DFT results

| Crystal | Space group | System | measured | Theory | Remark | Result |
|---|---|---|---|---|---|---|
| RuPtP | #216 | - | - | SevenNet-l3i5 (machine-learned potential) | - | Hill shear modulus 38.42 GPa; Young's modulus E in the Hill approximation 109.2 GPa; C11 305.7 GPa; C12 194.2 GPa; C44 29.82 GPa; VRH Poisson's ratio 0.421 |
| Ga2GeS | #122 | - | - | DFT (PBEsol) | - | formation energy -0.3 eV/atom |
| Sc3N2 | #166 | - | - | DFT-LDA | - | formation energy -1.9 eV/atom |
| Li2Be2PAs | #99 | - | - | r2SCAN meta-GGA | - | conduction-band effective mass 0.32 m₀ |
| Ba2CdBiAs | #36 | - | - | WC | - | cell volume per atom 35 Å3/atom |
| SrGeP2 | I-42d | - | - | DFT (PBEsol) | - | bulk modulus 52 GPa |
| Sb2S2Se | #166 | at 3 GPa | Sb2S2Se (alloy, Pnma): band gap = 1.42 eV (film, optical transmission) | rVV10 | doubtful: the gap is so narrow that the bands may be crossed or inverted | computed bandgap 0.1 eV |
| Cu2PbO2 | #15 | - | volume = 15.08 Å³/atom (diffraction) | r2SCAN meta-GGA | - | cell volume per atom 15 Å3/atom |
| BaLuCuSe3 | Cmcm | - | - | HSE06 hybrid DFT | - | ρ 6.680 g/cm³; mean NN distance 2.657 Å; cell length a 4.140 Å; unit-cell parameter b 14.00 Å; unit-cell parameter c 10.51 Å; mean distance between the lutetium site and the 6 closest atoms 2.829 Å |
| TaAu4 | #12 | - | - | SevenNet-l3i5 (machine-learned potential) | doubtful: it relaxed to a cell whose proportions differ from the given one's by over 8% | cell volume per atom 18 Å3/atom |
| CsSrInI6 | #149 | - | - | vdW-DF3-opt2 | doubtful: it relaxed to a cell whose proportions differ from the given one's by over 8% | cell volume per atom 50 Å3/atom |
| AgInTe2 | #121 | - | AgInTe2 (I-42d): static permittivity = 8.1 (300 K, E perpendicular to [111]) | r2SCAN meta-GGA | - | low-frequency dielectric constant 11 |
| Sc2InGaO6 | P-3m1 | -3% uniaxial strain along [0001], other dimensions held | - | RS-DDH | - | computed bandgap 4.2 eV |
| LaCeTiAlO6 | R3 | - | - | DFT-LDA | - | electronic DOS in a window of about ±0.4 eV centered on the Fermi energy 0.974 states/eV per atom; spin polarization around the Fermi energy 75.17 %; maximum local spin moment 1.068 μ_B |
| TlMgScCl6 | P312 | - | - | DFT (PBEsol) | - | bulk modulus 21 GPa |
| half-Heusler HfPtGe | - | +1.6% biaxial strain in the (111) plane | - | PET-OMAD-S (machine-learned potential) | - | E(ε) − E(0) 8.148 meV per atom; average in-plane stress (tensile positive) 4.216 GPa |
| scheelite-type BaWO4 | #88 | +1% biaxial strain in the (001) plane | - | HSE06 hybrid DFT | - | computed bandgap 6.3 eV |
| Cu2TlAlS4 | #82 | - | - | HSE06 hybrid DFT | - | conduction-band effective mass 0.20 m₀ |
| MgGeAs2 | I-42d | at 1.5 GPa | - | PET-OMat-S+D3(BJ) (machine-learned potential) | - | lowest ω_opt(Γ) (< 0 if imaginary) 56.91 cm-1 |
| Ti5Fe | P4/mmm | - | - | MACE-MPA-0 (machine-learned potential) | - | bulk modulus 142 GPa |
| Ti2MoAl | #123 | - | - | rev-vdW-DF2 | - | cell volume per atom 16 Å3/atom |
| In3Ir2Ag | #123 | - | - | LAK | - | cell volume per atom 19 Å3/atom |
| SrSeO4 | #88 | -2.25% biaxial strain in the (001) plane, other dimensions held | - | r2SCAN meta-GGA | - | low-frequency dielectric constant 9 |
| CaYAgSSe2 | Cmcm | - | - | PET-MAD-S 1.6+D3(BJ) (machine-learned potential) | - | Hill shear modulus 23.85 GPa; Young's modulus E in the Hill approximation 62.51 GPa; VRH Poisson's ratio 0.310; longitudinal wave speed cL in a polycrystal 4.104 km s⁻¹; polycrystalline transverse sound velocity 2.153 km s⁻¹; Debye temperature (elastic) 252.2 K |